Computed values

We ran GGA-PBEsol on Nb2O9Sr3Ti (No. 164) and found that its V/N is 12.6 A^3/atom. We ran GGA-PBE on CoIrO6Sc2 (No. 12) and found that its V/N is 10.6 A^3/atom. We ran PBE+U on CoNaO4Ta (No. 95) and found that its V/N is 12.4 A^3/atom. We ran r2SCAN+D3(BJ)-ATM on 2H-tungsten diselenide (-2.4% biaxial strain parallel to (0001)) and found that its V/N is 20.0 A^3/atom. As measured, unstrained WSe2 (P63/mmc) has a volume of 20.15 Å³/atom (diffraction). We ran SevenNet-0 (machine-learned potential) on NaPb3 (No. 123) (remark: doubtful) and found that its V/N is 30.3 A^3/atom. In the lab, NaPb3 (Pm-3m) shows a volume of 29.13 Å³/atom (diffraction). We ran GGA-PBE on FeNi3Si2 (P-3m1) (at 12 GPa) and found that its V/N is 10.4 A^3/atom. When ZrSi2Ge3 (Cm) is calculated with GGA-PBEsol, the V/N is 20.2 A^3/atom. We ran PBE+D3(BJ) on RbNaHI (P4mm) (+1% uniaxial strain along [001]) and found that its V/N is 33.0 A^3/atom. We ran GGA-PBE on ordered CuGa0.5Al0.5Te2 (No. 82) and found that its V/N is 28.2 A^3/atom. When TaCo (Pm-3m) is calculated with GGA-PBEsol (remark: not the ground state), the V/N is 14.1 A^3/atom. We ran PET-MAD-S 1.6 (machine-learned potential) on KCuNbN2 (P-4m2) and found that its V/N is 17.1 A^3/atom. We ran DFT-LDA on Co2Fe2Pd (No. 107) (+1.5% biaxial strain parallel to (100)) and found that its V/N is 11.5 A^3/atom. We ran r²SCAN on BiLiO6SnTi (No. 146) (uniaxial strain ∥ [11-20]: +0.75%) and found that its V/N is 12.0 A^3/atom. When Ge3SeTe2 (No. 12) (under 1 GPa pressure) is calculated with PET-OMat-S (machine-learned potential), the V/N is 25.1 A^3/atom. When Ba3O9Sn2Zr (No. 65) is calculated with MACE-MPA-0 (machine-learned potential), the V/N is 14.9 A^3/atom. We ran r²SCAN on NbO6Sr2Ti (No. 87) (uniaxial strain ∥ [100]: -1%) and found that its V/N is 12.5 A^3/atom.